DFT results

| compound | space group | system | expt. | functional | remark | calculated band gap [eV] |
|---|---|---|---|---|---|---|
| La2Sc2HfZrPt4 | C222, #21 | under +6.75% shear between [100] and [001] | - | HSEsol+SOC | - | 0.00 |
| BaSrPdAg3Ga4 | I212121 | - | - | HSE | - | 0.00 |
| HfPdNi2Si4 | Pm, #6 | uniaxial strain ∥ [001]: +2.4% | - | LDA | - | 0.00 |
| inverse spinel nickel gallate | Imma, #74 | - | NiGa2O4 (alloy, Fd-3m): band gap 3.8 eV (film, spectroscopic ellipsometry) | mTASK | - | 2.35 |
| C9H5N | P-1, #2 | (010) in-plane biaxial strain of +3% | - | vdW-DF-cx | doubtful: the cell may not be fully relaxed | 2.87 |
| C7H4BrNO | P21, #4 | at p = 2 GPa | - | r2SCAN0 | - | 4.25 |
| Hf4Te3SeH4I4 | R3m, #160 | - | - | PBE0 | - | 2.78 |
| In4Ga3AlAs8 | P-4m2, #115 | uniaxial strain ∥ [110]: +3% | - | HSE | - | 0.72 |
| Re3Pt12Cu | P4/mmm, #123 | under +3% shear between [001] and [100] | - | PBEsol+SOC | - | 0.00 |
| Mg4In3Ge | P4/mmm, #123 | - | - | AM05 | - | 0.00 |
| SnPtS4 | P-4m2, #115 | - | - | HSE | - | 2.27 |
| LiO2Br | P42/ncm, #138 | - | - | DD-RSH-CAM | - | 4.99 |
| HfTaSnTe6 | P3m1, #156 | - | - | HSE06+D3(BJ) | - | 0.00 |
| In3Y4BN8 | P3m1, #156 | at p = 10 GPa | - | PBE0 | - | 2.04 |
| Mg3Cu2Pb2P4 | P-3m1, #164 | - | - | WC | - | 0.00 |
| MgScTi4Co6 | I4/mmm, #139 | at p = 15 GPa | - | GGA-PBEsol | - | 0.00 |